First-principles data

crystal & symmetry & functional & high-frequency dielectric constant ε∞ (r2SCAN) & measured \\
\hline
GaH2N & P-3m1, no. 164 & r2SCAN & 3.44 & - \\
HInO2 & Pmn21, no. 31 & r2SCAN & 3.91 & - \\
GeSnTe2 & Cm, no. 8 & r2SCAN & 39.39 & - \\
Ga3Na3S4 & C2/m, no. 12 & r2SCAN & 5.65 & - \\
Mg3(BO3)2 & R-3c & r2SCAN & 2.85 & - \\
LiYSe2 & R3m & r2SCAN & 5.47 & - \\
As4Cd2GeSi & I-4, no. 82 & r2SCAN & 12.65 & - \\
F5IPb3 & P4/nmm, no. 129 & r2SCAN & 4.15 & - \\
Ca6La6O3(BO3)8 & Cm & r2SCAN & 3.47 & - \\
BrFGe & P21/c, no. 14 & r2SCAN & 3.98 & - \\
RbNaTa2O6 & Amm2 & r2SCAN & 4.74 & - \\
scheelite-type AsBiO4 & - & r2SCAN & 4.98 & - \\
MoTe2 & R3m, no. 160 & r2SCAN & 17.33 & MoTe2 (2H, P63/mmc): electronic permittivity = 8.4 (along c, from reflectance at 1.6 um, at liquid-nitrogen temperature) \\
chalcopyrite CuGaS2 & I-42d & r2SCAN & 7.41 & electronic permittivity = 6.15 (chalcopyrite) \\
Li2Ca4Si2O9 & I-42m & r2SCAN & 3.02 & - \\
Ba3F12Li4Sr & Im-3m, no. 229 & r2SCAN & 2.46 & - \\
Cl2HgO2Sr2 & C2/m, no. 12 & r2SCAN & 3.33 & - \\
alpha-ZrNCl & Pmmn & r2SCAN & 4.99 & ZrNCl (R-3m): electronic permittivity = 5 (in the basal plane, optical reflectivity) \\
C4N4S4SrZn & C2, no. 5 & r2SCAN & 3.04 & - \\
O3Rh2 & R-3c, no. 167 & r2SCAN & 14.22 & - \\
defect chalcopyrite Al2HgTe4 & - & r2SCAN & 8.28 & - \\
Bi3KO6 & R3, no. 146 & r2SCAN & 6.07 & - \\
LiScMo2O8 & P-3m1 & r2SCAN & 3.59 & - \\
NaP2S6Sb & P21, no. 4 & r2SCAN & 5.45 & - \\